First-principles data

According to HSEsol, the (110) surface plane of orthorhombic tridymite (SiO2) (space group #20) (4.4 Å film) has a theoretical lowest direct bandgap of 7.279 eV. Experimentally, bulk SiO2 (P42/mnm) has an optical gap of 8.75 eV (single crystal, 290 K, optical absorption threshold).

At the GGA-PBEsol level, the indium gallium arsenide InGa5As6 (space group #8) shows a theoretical lowest direct bandgap of 0.165 eV.

At the WC level, the (11-20) surface plane of α-GaLiO2 (4.4 Å film) shows a theoretical lowest direct bandgap of 2.100 eV. When bulk GaLiO2 (Pna21) is measured, the band gap is 5.2 eV.

According to HSE06@PBE, the (010) surface plane of MgSiAs2 (space group #33) (12.6 Å film) has a theoretical lowest direct bandgap of 2.168 eV. Experimentally, bulk MgSiAs2 (I-42d) has a band gap of 1.83 eV.

At the PBE0@PBE level, the (10-11) surface plane of lithium hafnium nitride Li2HfN2 (space group #164) (7.5 Å film) shows a theoretical lowest direct bandgap of 2.882 eV.

According to GGA-PBEsol, the (11-20) surface plane of ordered ZnS0.8Se0.2 (space group #160) (3.8 Å film) has a theoretical lowest direct bandgap of 2.887 eV.

According to PBE+D3(BJ), the (100) surface plane of gallium aluminum arsenide GaAl2As3 (space group #119) (8.0 Å film) has a theoretical lowest direct bandgap of 1.681 eV.

According to DFT-LDA, the (001) surface plane of zinc tin oxide ZnSnO3 (space group #12) (11.6 Å film) has a theoretical lowest direct bandgap of 1.755 eV. Measurements on bulk ZnSnO3 (R-3) find a band gap of 3.7 eV (powder, optical absorption).

At the r²SCAN level, the (11-20) surface of In2NAs (space group R3m) (7.7 Å film) shows a theoretical lowest direct bandgap of 0.565 eV.

According to HSE, the (11-20) surface of MgSiO3 (space group R3c) (9.8 Å film) has a theoretical lowest direct bandgap of 5.051 eV. When bulk MgSiO3 (enstatite, Pbca) is measured, the band gap is 8.8 eV (300 K, normal-incidence specular reflectance).

At the PBE+D3(BJ) level, a 2D slab of Sn3S2Se4 (space group #8) (2 layers) shows a theoretical lowest direct bandgap of 0.714 eV.

At the PBE0@PBE level, Mg3CdO4 (space group C2/m) shows a theoretical lowest direct bandgap of 4.827 eV.